Calculated properties

C7H9NO6S in P-1, at 1 GPa / rVV10 / lowest optical phonon at the zone centre (negative if imaginary) 51.58 cm⁻¹
Ti12FeCo3 in C2/m, -2% biaxial strain in the (001) plane / EAM (force field) / volume 15.6 Å³ per atom
FePt5 in C2/m, +2% biaxial strain in the (100) plane / r²SCAN / net magnetic moment 0.86 μB per atom
trigonal NaBaLaBr6 (sodium barium lanthanum bromide) in P3, No. 143 / GGA-PBEsol / density 4.847 g/cm³ / mean distance to the nearest neighbour 3.079 Å / lattice constant a 8.086 Å / lattice constant c 4.711 Å / mean distance from the Ba site to its 9 nearest neighbours 3.287 Å
orthorhombic Cu2KAsO4 in I222, No. 23 / MACE-MPA-0 (machine-learned potential) (remark: without LO-TO splitting) / highest zone-center phonon frequency 687 cm⁻¹
cubic Hf4GaS8 (hafnium gallium sulfide) in F-43m, No. 216 / HSE / bulk modulus 39 GPa
cubic CoInSn intermetallic in F-43m, No. 216 / r²SCAN / density 8.404 g/cm³ / mean distance to the nearest neighbour 2.657 Å / lattice constant a 6.137 Å / mean distance from the Co site to its 8 nearest neighbours 2.657 Å
hexagonal ReCo3 intermetallic in P63/mmc, No. 194, at the lattice parameters of ReIr3 / DFT-LDA / net magnetic moment 0.44 μB per atom
rhombohedral LaCsSeTe in R3m, No. 160 / r²SCAN / formation energy -1.93 eV per atom
monoclinic C10H10F6IN2P in C2/m, No. 12 / SevenNet-0+D3(BJ) (machine-learned potential) (remark: without LO-TO splitting) / highest zone-center phonon frequency 3220 cm⁻¹
Ga6AsP5 in R3 / PET-OMAD-S (machine-learned potential) / elastic constant C44 35.84 GPa / Poisson's ratio (Hill average) 0.262 / Vickers hardness (empirical estimate) 6.532 GPa / longitudinal speed of sound in a polycrystal 5.533 km/s / transverse speed of sound in a polycrystal 3.144 km/s / elastic Debye temperature 380.2 K
monoclinic Hf2Ti4AuSb (hafnium titanium gold antimonide) in Pm, No. 6 / PET-OMat-S (machine-learned potential) / bulk modulus 120 GPa
FeB-type ZrGe, at a pressure of 4 GPa / r²SCAN / density of states within about 0.2 eV of the Fermi level 0.218 states/eV per atom
4H-Ge / r²SCAN / volume 22.8 Å³ per atom [lab value: Ge (Fd-3m): volume = 22.63 Å³/atom (298 K, diffraction)]
trigonal Li3AgLu4Se8 (lithium silver lutetium selenide) in P-3m1, No. 164 / PET-OMAD-S (machine-learned potential) / shear modulus (Hill average) 26.18 GPa / Young's modulus (Hill average) 67.22 GPa / elastic constant C11 91.85 GPa / elastic constant C12 37.76 GPa / elastic constant C13 27.96 GPa / elastic constant C33 95.00 GPa
rhombohedral SnPb4Se2Te3 in R-3m, No. 166 / PET-OMat-S (machine-learned potential) / bulk modulus 40 GPa
Ru4Cu5Al3 in P3m1 / HSE / theoretical band gap 0.00 eV
tetragonal Li3UO4 (lithium uranium oxide) in I4/mmm, No. 139 / HSE / theoretical band gap 3.44 eV
triclinic La4InGa3O12 (lanthanum indium gallium oxide) in P-1, No. 2 / r²SCAN / formation energy -2.91 eV per atom
ZrTi3V8N4 in I4mm / r²SCAN / lattice constant a 4.358 Å / lattice constant c 20.33 Å / density 6.007 g/cm³ / mean distance to the nearest neighbour 2.141 Å
tetragonal WO3 in P4/nmm, No. 129, +6.75% shear, axes [100] and [001] / vdW-DF3-opt2 / theoretical band gap 0.60 eV [lab value: WO3 (P21/c): band gap = 2.8 eV (n-type)]
3R-NbS2 in R3m, No. 160 / HSE06+D3(BJ) / elastic constant C13 9.53 GPa / elastic constant C33 75.82 GPa / elastic constant C44 18.74 GPa / Poisson's ratio (Hill average) 0.240
tetragonal V2Fe2PtNi3 intermetallic in I4mm, No. 107 / r²SCAN / elastic constant C13 156.7 GPa / elastic constant C33 333.1 GPa / elastic constant C44 126.0 GPa / largest spin moment on one atom 3.034 μB / Poisson's ratio (Hill average) 0.308 / longitudinal speed of sound in a polycrystal 5.658 km/s
orthorhombic Ag3SnTe4 (silver tin telluride) in Pmn21, No. 31 / SevenNet-l3i5 (machine-learned potential) (remark: without LO-TO splitting) / highest zone-center phonon frequency 179 cm⁻¹